{"formula": "YSc2InN4", "sg": "Pmm2", "case": "-2% biaxial strain in the (001) plane", "xc": "PBEsol", "V/N [Å³ per atom]": 12.0}
{"formula": "hexagonal InY6Li", "sg": "No. 187", "xc": "PBEsol", "DOS within ~0.2 eV of EF [states/eV per atom]": 1.403}
{"formula": "rhombohedral GaAlO3", "sg": "No. 161", "case": "-3% strain along [0001], no Poisson relaxation", "xc": "SevenNet-l3i5 (machine-learned potential)", "strain-induced change in total energy [meV/atom]": 10.05, "axial stress under uniaxial loading (tensile positive) [GPa]": -11.57}
{"formula": "VMoTe4", "sg": "P-6m2", "case": "on the lattice of WMoTe4", "xc": "r2SCAN+rVV10", "largest single-site spin moment (m_max) [μ_B]": 1.195}
{"formula": "monoclinic Sc2GaAlO6", "sg": "No. 8", "xc": "PBEsol", "computed direct band gap [eV]": 3.905}
{"formula": "Mg2SnSiN4", "sg": "I-4", "case": "+1.5% uniaxial strain along [100]", "xc": "LDA", "lowest q = 0 optical phonon frequency ν_opt (minus sign if imaginary) [cm-1]": 231.2}
{"formula": "tetragonal CaAgCoAs2", "sg": "No. 119", "case": "-1.5% (001) biaxial strain", "xc": "AM05", "DOS within ~0.4 eV of EF [states/eV per atom]": 0.752, "largest single-site spin moment (m_max) [μ_B]": 1.203}
{"formula": "tetragonal SnBi", "sg": "No. 119", "case": "+2.4% (100) biaxial strain", "xc": "PET-OMat-S (machine-learned potential)", "remark": "without LO-TO splitting", "highest-frequency Γ mode without LO–TO splitting [cm-1]": 73}
{"formula": "rhombohedral ordered Si0.5Ge0.5", "sg": "No. 166", "xc": "GFN1-xTB (tight binding)", "remark": "without LO-TO splitting", "highest-frequency Γ mode without LO–TO splitting [cm-1]": 436, "experiment": "Si0.5Ge0.5 (diamond-type random alloy, Fd-3m): highest zone-centre phonon 490 cm⁻¹ (film, 300 K, Raman scattering)"}
{"formula": "tetragonal Sr2RuTaO6", "sg": "No. 123", "case": "+2.25% strain along [110], no Poisson relaxation", "xc": "PBEsol", "average nearest-neighbor distance [Å]": 2.119, "distance from strontium to the closest atom in its first coordination shell [Å]": 2.667, "maximum distance from Sr to its first-shell neighbors [Å]": 2.977}
{"formula": "orthorhombic ZrVSi2", "sg": "No. 31", "xc": "r2SCAN", "computed band gap Eg [eV]": 0.00}
{"formula": "LaMnSi2", "sg": "Cmcm", "case": "+3.6% biaxial strain in the (100) plane", "xc": "RPBE", "DOS within ~0.2 eV of EF [states/eV per atom]": 0.398, "degree of spin polarisation around EF [%]": -8.49, "largest single-site spin moment (m_max) [μ_B]": 2.016, "experiment": "unstrained LaMnSi2 (Cmcm): ordered moment 2.07 μB (for Mn, 2 K, neutron powder diffraction)"}
{"formula": "LiAuSe", "sg": "P63/mmc", "case": "on the lattice of LiAuTe", "xc": "BLYP", "remark": "doubtful: it relaxed to a cell whose proportions differ from the given one's by over 8%; without LO-TO splitting", "highest-frequency Γ mode without LO–TO splitting [cm-1]": 67}
{"formula": "monoclinic AlBP2", "sg": "No. 12", "case": "P = 4 GPa", "xc": "rev-vdW-DF2", "DOS within ~0.2 eV of EF [states/eV per atom]": 0.242}
{"formula": "PbZnS2", "sg": "I4/mcm", "xc": "PET-MAD-S 1.6 (machine-learned potential)", "remark": "without LO-TO splitting", "highest-frequency Γ mode without LO–TO splitting [cm-1]": 322}
{"formula": "cubic CoZrF6", "sg": "Fm-3m", "xc": "r2SCAN", "net magnetization [μB per atom]": 0.38}